compound, space group, case, experiment, functional, computed energy band gap [eV]
tetragonal LiInSi2N4, "I-4, #82", -, -, DD-r2SCANH with spin-orbit coupling, 4.92
monoclinic Cs2CuCdInS4, "Cc, #9", -, -, hybrid DFT (HSE06), 2.52
tetragonal SrTiO3, "I4/mcm, #140", -, "band gap = 3.22 eV (perovskite, single crystal, 8 K, photoluminescence)", hybrid DFT (HSE06), 3.44
rhombohedral Sr4BeAl7O3(BO3)8F, "R3, #146", -, -, hybrid DFT (HSE06), 6.36
rhombohedral MnW6O12, "R-3, #148", -, -, r2SCANh, 1.91
trigonal Mg2InSbTe2, "P3m1, #156", start: HSE06, -, G0W0 from HSE06 with spin-orbit coupling, 1.47
triclinic Sn2TeS3Cl2, "P1, #1", -, -, hybrid DFT (HSE06), 0.31
tetragonal MgAl2SiN4, "I-42m, #121", -, -, DD-r2SCANH, 5.51